When monoclinic Y$_3$Pd$_4$Al$_7$ (space group C2/m, No. 12) is calculated with r2SCAN, the mean atomic volume is 18 Å³/atom. We ran r2SCAN on orthorhombic YIrCu (space group Imma, No. 74) and found that its mean atomic volume is 17 Å³/atom. We ran r2SCAN on La3ZrPd12 (space group P4/mmm) and found that its mean atomic volume is 18 Å³/atom. When monoclinic Cs$_2$Mo$_2$O$_7$ (space group C2/m, No. 12) is calculated with r2SCAN+rVV10, the mean atomic volume is 22 Å³/atom. Experiment gives Cs2Mo2O7 (P21/c) a volume of 19.39 Å³/atom (293 K, diffraction). We ran r2SCAN+rVV10 on CeAg3I8 (space group R-3m) and found that its mean atomic volume is 36 Å³/atom. We ran r2SCAN on L21 Cu$_2$ZnAl (space group Fm$\bar{3}$m, No. 225) and found that its mean atomic volume is 13 Å³/atom. We ran r2SCAN on cubic Zr$_6$Co$_7$Al$_{16}$ (space group Fm$\bar{3}$m, No. 225) and found that its mean atomic volume is 15 Å³/atom. When monoclinic Nb$_4$Ir$_3$Pt (space group P2/m, No. 10) is calculated with r2SCAN, the mean atomic volume is 16 Å³/atom. We ran r2SCAN+rVV10 on monoclinic C$_{10}$H$_7$FN$_2$O$_2$ (space group P2$_1$, No. 4) and found that its mean atomic volume is 10 Å³/atom. Experimentally, it has a volume of 10.26 Å³/atom (293 K, diffraction). We ran r2SCAN on MnCoNiSi (space group F-43m) and found that its mean atomic volume is 11 Å³/atom. We ran r2SCAN on trigonal InAl$_2$F$_9$ (space group P321, No. 150) and found that its mean atomic volume is 12 Å³/atom. We ran r2SCAN+rVV10 on K2NpTe3 (space group C2/m) and found that its mean atomic volume is 37 Å³/atom. We ran r2SCAN+rVV10 on rhombohedral Tl$_4$Pr$_3$DyS$_8$ (space group R$\bar{3}$m, No. 166) and found that its mean atomic volume is 28 Å³/atom. We ran r2SCAN on tetragonal Ti$_2$MnNiPd$_2$Al$_2$ (space group P$\bar{4}$m2, No. 115) and found that its mean atomic volume is 14 Å³/atom. We ran r2SCAN on orthorhombic Ca$_2$LaSi$_4$ (space group Immm, No. 71) and found that its mean atomic volume is 23 Å³/atom. We ran r2SCAN+rVV10 on tetragonal Ca$_8$Sb$_5$S (space group I$\bar{4}$, No. 82) and found that its mean atomic volume is 29 Å³/atom. We ran r2SCAN on tetragonal La$_2$Pd$_4$CuGe$_3$ (space group P$\bar{4}$m2, No. 115) and found that its mean atomic volume is 19 Å³/atom. When RaHfTeO6 (space group P-31c) is calculated with r2SCAN, the mean atomic volume is 17 Å³/atom. When triclinic LaFeN$_3$ (space group P$\bar{1}$, No. 2) is calculated with r2SCAN, the mean atomic volume is 13 Å³/atom. When orthorhombic Ni$_5$PtZn$_6$ (space group Cmmm, No. 65) is calculated with r2SCAN, the mean atomic volume is 12 Å³/atom. We ran r2SCAN on orthorhombic Tb$_3$NiSi$_2$ (space group Pnma, No. 62) and found that its mean atomic volume is 22 Å³/atom. We ran r2SCAN on CaPtZn (space group P63/mmc) and found that its mean atomic volume is 21 Å³/atom. When cubic Fr$_3$CrF$_6$ (space group Fm$\bar{3}$m, No. 225) is calculated with r2SCAN+U, the mean atomic volume is 22 Å³/atom. When orthorhombic Ag$_4$Au$_8$Sb (space group Pmm2, No. 25) is calculated with r2SCAN, the mean atomic volume is 19 Å³/atom.